DFT results

* Mg2CdSe2Te (Cmc21): PET-MAD-S 1.6 (machine-learned potential) volume 29 Å³/atom
* MgZnSSe (P2/m), at 3 GPa: r²SCAN lattice constant a 6.379 Å, lattice constant b 3.677 Å, lattice constant c 6.386 Å, density 4.723 g/cm³, mean distance to the nearest neighbour 2.579 Å, shortest distance from Se to its first shell of neighbours 2.626 Å
* wurtzite CdTe: r2SCAN+rVV10 bulk modulus 42 GPa; vs lab value: CdTe (F-43m): bulk modulus = 43.7 GPa
* Co-Pt-Cu compound Co2PtCu8 (C2/m): TM net moment 0.3 μB/atom
* PCl5 (P21/c): rVV10 mean electron mass 0.92 m_e
* Mo-Pt compound MoPt (Pmma): HSE density of states within about 0.2 eV of the Fermi level 0.401 states/eV per atom, mean Fermi velocity 5.773 10⁵ m/s
* Mn4Pd8MgGaBi2 (C2/m): GGA-PBEsol energy of formation -0.3 eV/atom
* strontium manganese chloride (SrMnCl4) (P2/m), magnetic moments in a 120° spiral: LDA calculated band gap 1.6 eV
* Bi2RuAlO6 (R-3), +0.5% biaxial strain in the (0001) plane: GGA-PBEsol density of states within about 0.2 eV of the Fermi level 0.444 states/eV per atom, spin polarisation near the Fermi level -86.77 %, largest spin moment on one atom 0.721 μB, energy relative to the unstrained cell 0.608 meV/atom, mean in-plane stress, positive in tension 1.953 GPa
* bismuth fluoride (BiF3) (Cmcm): GW (G₀W₀@r2SCAN) onset of strong absorption (10 per μm) 7.588 eV, extinction coefficient at 589 nm 0.000
* Cu-Nb compound CuNb (Pm-3m): MACE-MPA-0 (machine-learned potential) volume 15 Å³/atom
* ZrGe2O6 (P-31m): TPSS energy of formation -2.3 eV/atom